First-principles data

tetragonal CrIr [P4/mmm] by GGA-PBEsol -> atomic volume 12.7 Å^3/atom
tetragonal As<sub>2</sub>Ca<sub>2</sub>CsRb [P4mm] by HSE06 -> atomic volume 36.4 Å^3/atom
monoclinic S<sub>3</sub>W<sub>2</sub> [P2<sub>1</sub>/m] by SOGGA11 -> atomic volume 16.2 Å^3/atom
cubic Ga<sub>2</sub>Pu [Fd-3m] by r²SCAN -> atomic volume 19.5 Å^3/atom
monoclinic ordered Zr<sub>0.5</sub>Ti<sub>0.5</sub>O<sub>2</sub> [P2/c] by GGA-PBEsol -> atomic volume 10.4 Å^3/atom
rhombohedral Hg<sub>3</sub>MgTe<sub>5</sub>Zn [R3m] by MACE-MPA-0+D3(BJ) (machine-learned potential) -> atomic volume 33.5 Å^3/atom
tetragonal Au<sub>5</sub>CaLa<sub>4</sub> [P4/mmm] by PET-OMAD-S (machine-learned potential) -> atomic volume 25.4 Å^3/atom
CaIr2Zn4 [I4/mmm] by GGA-PBEsol -> atomic volume 15.4 Å^3/atom
orthorhombic CoNiRu<sub>2</sub> [Pmmm] by PET-OMat-S (machine-learned potential) -> atomic volume 12.3 Å^3/atom
trigonal CGe<sub>4</sub>Sn<sub>3</sub> [P3m1] by MACE-MPA-0 (machine-learned potential) -> atomic volume 24.2 Å^3/atom
Ta4Co3Ru5Al4 [P-43m] by r²SCAN -> atomic volume 14.1 Å^3/atom
orthorhombic Cl<sub>3</sub>F<sub>3</sub>LuY [Fmm2] by GGA-PBEsol -> atomic volume 26.0 Å^3/atom
monoclinic iridium monosilicide [P2<sub>1</sub>/c] by optPBE-vdW -> atomic volume 14.3 Å^3/atom; vs experiment: IrSi (Pnma): volume = 13.99 Å³/atom (diffraction)
monoclinic Ga<sub>3</sub>In<sub>5</sub>Se<sub>6</sub>Te<sub>2</sub> [Cm] by HSE06+D3 -> atomic volume 29.9 Å^3/atom
ZrTiCu [P4/nmm] by HSE06 -> atomic volume 17.5 Å^3/atom
triclinic AsRu<sub>4</sub>S<sub>4</sub>Sb<sub>3</sub> [P1] by PET-OMAD-S (machine-learned potential) -> atomic volume 17.6 Å^3/atom